DFT results

| Compound | Space group | Theory | Cell volume per atom [A^3/atom] | measured |
|---|---|---|---|---|
| silver zinc tin sulfide (Ag2ZnSnS4) | I-4 | r2SCAN+rVV10 | 22.6 | - |
| CsZnBr3 | R3m | r²SCAN | 36.3 | - |
| Tl2BiInS4 | R-3m | r²SCAN | 25.8 | - |
| RaBaN2H2 | P4mm | r²SCAN | 18.3 | - |
| ThZn2Al2 | I4/mmm | r²SCAN | 19.0 | - |
| WSeBr4 | Cc | r2SCAN+rVV10 | 30.3 | - |
| NbSbSeS | P3m1 | LDA | 21.1 | - |
| β-strontium cyanamide | R-3m | GGA-PBEsol | 16.9 | volume 17.12 Å³/atom (293 K, diffraction) |
| Nb3B2N | Cmmm | r²SCAN | 11.3 | - |
| Zr4Re3 | P6/mmm | r²SCAN | 19.1 | - |
| CaCu2 | Imma | rev-vdW-DF2 | 18.3 | - |
| ordered Ta0.5Nb0.5Tc | Fm-3m | r²SCAN | 16.0 | - |